Simulation summary

According to WC, Cs2NaYCl6 in Fm-3m (remark: doubtful) has a directionally averaged hole effective mass (harmonic mean) of 1.661 m₀. At the CHGNet 0.3.0 (machine-learned potential) level, B2 cobalt monoaluminide in No. 221 (ε_biax = +0.5% in the (001) plane) shows an energy relative to the unstrained structure of 0.371 meV atom⁻¹ and an average in-plane stress (tensile positive) of 1.037 GPa. At the PET-OMat-S (machine-learned potential) level, CoSi2 in P6/mmm shows a formation enthalpy of 0.31 eV per atom. Experimentally, CoSi2 (Fm-3m) has a formation enthalpy of -24.6 kcal/mol (298 K). At the PBEsol level, Ruddlesden–Popper Li₂SrNb₂O₇ in No. 63 (uniaxial strain ε = -0.5% along [010]) shows a volume of 11.6 Å^3/atom. As measured, unstrained Li2SrNb2O7 (Cmcm) has a volume of 11.74 Å³/atom (diffraction).